Computed values

Task: estimate the DFT-r2SCAN result for TcSiP (Cmc21).
Answer: calculated band gap 0.0 eV

Task: estimate the r2SCAN+rVV10 with independent particles and HSE06's gap, where absorption reaches 1 per μm result for Rb2Zn2AsP (P-6m2).
Answer: photon energy at which absorption reaches 1 per μm 1.24 eV

Q: What does DFT-r2SCAN give for CsAuF2 (P4/mmm)?
A: The electronic permittivity is 2.77, the lowest optical vibration at Γ is 62 cm⁻¹ and the highest vibration at Γ, with the longitudinal shift is 566 cm⁻¹.

Task: estimate the DFT-r2SCAN result for LiIn2SbO6 (Pmn21).
Answer: hole mass in the heaviest direction 6.24 mₑ, holes' distance to the next band at their edge 0.09 eV, electrons' least distance to the next band, among the states near their edge 2.69 eV, holes' least distance to the next band, among the states near their edge 0.00 eV, distance from the electrons' edge to the other spin's 0.00 eV and distance from the holes' edge to the other spin's 0.00 eV

Task: estimate the DFT-r2SCAN result for Ti2B2N (R-3m).
Answer: density 4.88 g/cm³, energy above competing phases 72 meV/atom, cohesive energy 6.68 eV/atom and states at Fermi level 0.34 per eV per atom

Task: estimate the phonons alone in PBEsol, at 300 K result for Mg4HgIn (P4/mmm).
Answer: mean free path of electrons at 300 K 13.4 nm

Q: What does Boltzmann equation in PET-MAD, on a structure that the potential relaxed and DFT didn't give for LaLuSe3 (Pnma) (temperature: 300)?
A: The mean lattice thermal conductivity at 300 K by the Boltzmann equation in a learned potential is 1.61 W/(m K), the lattice thermal conductivity in its best direction at 300 K by the Boltzmann equation in a learned potential is 1.85 W/(m K), the lattice thermal conductivity in its worst direction at 300 K by the Boltzmann equation in a learned potential is 1.44 W/(m K), the ratio of the best direction's lattice thermal conductivity to the worst's at 300 K by the Boltzmann equation in a learned potential is 1.28, the mean lattice thermal conductivity with one isotope of each element at 300 K by the Boltzmann equation in a learned potential is 1.63 W/(m K) and the mean width of the phonons, as a share of their frequency, at 300 K by the Boltzmann equation in a learned potential is 1.7 %.

Q: What does linear response in r2SCAN give for PtPb4 (P4/nbm)?
A: The electron-phonon coupling λ in r2SCAN is 0.93.

Task: estimate the r2SCAN+rVV10, averaged at 300 K result for Sc2CBr2 (P-3m1).
Answer: mean hole mass 1.13 mₑ

Q: What does DFT-r2SCAN give for Cs3Ga8Pb (I-4m2)?
A: The volume is 29 Å³ per atom.

Task: estimate the DFT-PBE result for LaCuZnSbP (P3m1).
Answer: volume 23 Å³ per atom

Q: What does DFT-r2SCAN give for anatase-type ZrO2 (I41/amd) (temperature: 600)?
A: The lattice thermal conductivity in its best direction at 600 K by the Boltzmann equation in r2SCAN is 7.39 W/(m K), the mean lattice thermal conductivity with one isotope of each element at 600 K by the Boltzmann equation in r2SCAN is 6.22 W/(m K), the share of the heat-carrying phonons' scattering that is by four-phonon collisions at 600 K by the Boltzmann equation in r2SCAN is 21 % and the free path beyond which half of the heat is carried at 600 K by the Boltzmann equation in r2SCAN is 8.8 nm.

Task: estimate the DFT-HSE06 result for AgGaTeSe (I212121).
Answer: calculated band gap 1.3 eV

Q: What does DFT-r2SCAN give for BaCaPt (Pnma)?
A: The net magnetic moment is 0.0 μB per atom.

Task: estimate the DFT-PBEsol result for PtGa (Pnma).
Answer: formation energy -0.6 eV per atom
When PtGa (P213) is measured, the formation enthalpy is -114.6 kJ/mol (298 K, direct synthesis calorimetry).

Task: estimate the r2SCAN+rVV10 result for WB2O6 (Cm).
Answer: net magnetic moment 0.0 μB per atom

Q: What does DFT-r2SCAN give for Ti17O24S10 (C2)?
A: The formation energy is -2.8 eV per atom.

Q: What does DFT-r2SCAN give for ScIn (P4/mmm)?
A: The density is 5.96 g/cm³, the energy above competing phases is -62 meV/atom, the cohesive energy is 3.77 eV/atom and the states at Fermi level is 0.54 per eV per atom.

Q: What does r2SCAN+rVV10 give for chalcopyrite AgGaTe2?
A: The formation energy is -0.3 eV per atom.
As measured, it has a formation enthalpy of -140.2 kJ/mol.

Q: What does vdW-DF-cx give for BaTaS3 (P63/mmc)?
A: The formation energy is -1.6 eV per atom.

Q: What does DFT-r2SCAN give for K2NaZn3P3 (P-6m2)?
A: The net magnetic moment is 0.0 μB per atom.

Task: estimate the DFT-r2SCAN result for SrCaPd2 (Fm-3m).
Answer: net magnetic moment 0.0 μB per atom

Task: estimate the DFT-HSE06 result for ZrOsTe (F-43m).
Answer: calculated band gap 0.8 eV

Q: What does DFT-r2SCAN give for Mg2NbB4 (Immm)?
A: The calculated band gap is 0.0 eV.

Q: What does r2SCAN+rVV10 give for BaZnSb2 (I4/mmm)?
A: The width of the hyperbolic range of photon energy is 1.14 eV, the chroma C* is 16, the lightness L* is 62, the redness a* is 3, the yellowness b* is -16 and the least plasma energy over polarisations is 0.72 eV.

Task: estimate the DFT-r2SCAN result for BaSrZr2O6 (Pmc21).
Answer: volume 14 Å³ per atom

Q: What does DFT-HSE06 give for K2ZnO2 (Ibam)?
A: The calculated least direct gap is 3.71 eV.

Task: estimate the phonons alone in PBEsol, at 300 K result for B2 LiMg (Pm-3m).
Answer: mean free path of electrons at 300 K 15.3 nm

Q: What does Boltzmann equation in PET-OMat, on a structure that the potential relaxed and DFT didn't give for Cd3UO6 (P21/c) (temperature: 300)?
A: The share of the lattice thermal conductivity that is tunnelling between modes at 300 K by the Boltzmann equation in a learned potential is 26 %, the share of the heat-carrying phonons' scattering that is by four-phonon collisions at 300 K by the Boltzmann equation in a learned potential is 14 % and the free path beyond which half of the heat is carried at 300 K by the Boltzmann equation in a learned potential is 5.2 nm.

Task: estimate the DFT-r2SCAN result for RbMgCl3 (Pm-3m).
Answer: depth of absorption at 30.4 nm by TDDFT 99.5 nm, depth of absorption at 58.4 nm by TDDFT 9.0 nm, reflectance at 30.4 nm by TDDFT 0.46 %, reflectance at 58.4 nm by TDDFT 10.1 % and depth of absorption at 30.4 nm over that at 58.4 nm 11.1

Task: estimate the DFT-r2SCAN result for V4Mo2ZnSn (Pmmm).
Answer: density 8.02 g/cm³, cohesive energy 4.33 eV/atom and states at Fermi level 0.918 per eV per atom

Q: What does r2SCAN+rVV10 give for AgBiBr4 (P2/c)?
A: The density is 5.69 g/cm³ and the cohesive energy is 2.61 eV/atom.